Simulation summary

formula & symmetry & system & functional & remark & highest-frequency Γ mode without LO–TO splitting [cm^-1] & measured \\
\hline
Mg3Pb3Zn2S8 & C2/m & - & MACE-MPA-0+D3(BJ) (machine-learned potential) & without LO-TO splitting & 330 & - \\
Co$_5$Ni$_2$Pt$_3$ & P3m1, No. 156 & - & PET-OMat-S (machine-learned potential) & without LO-TO splitting & 291 & - \\
GaInSb$_2$ & Cm, No. 8 & - & PET-OMAD-S (machine-learned potential) & without LO-TO splitting & 205 & - \\
GeN$_4$Sn$_2$ & I$\bar{4}$2d, No. 122 & - & PET-OMat-S (machine-learned potential) & without LO-TO splitting & 746 & - \\
TiSiO$_4$ (titanium orthosilicate) & P$\bar{6}$m2, No. 187 & ε_[1$\bar{1}$00] = +2%, uniaxial & rigid-ion Morse (force field) & without LO-TO splitting & 1057 & - \\
HfZr2NbO8 & Cm, monoclinic & - & SevenNet-0 (machine-learned potential) & without LO-TO splitting & 625 & - \\
AlBLa$_3$ & Pm$\bar{3}$m, No. 221 & - & PET-OMat-S (machine-learned potential) & without LO-TO splitting & 178 & - \\
antifluorite Mg2Sn & Fm-3m & at 1 GPa & PBE & without LO-TO splitting & 250 & Mg2Sn (antifluorite, Fm-3m) at ambient pressure: highest zone-centre phonon 221 cm⁻¹ (ceramic, 300 K, Raman spectroscopy) \\
rock-salt TiN & Fm-3m & - & PBE & without LO-TO splitting & 505 & - \\
B1 titanium carbide & - & - & r²SCAN & without LO-TO splitting & 508 & - \\
C$_2$SiZr & P3m1, No. 156 & - & PET-OMat-S (machine-learned potential) & without LO-TO splitting & 831 & - \\
TlPbI$_3$ (thallium lead iodide) & Pm$\bar{3}$m, No. 221 & - & PBE & without LO-TO splitting & 71 & - \\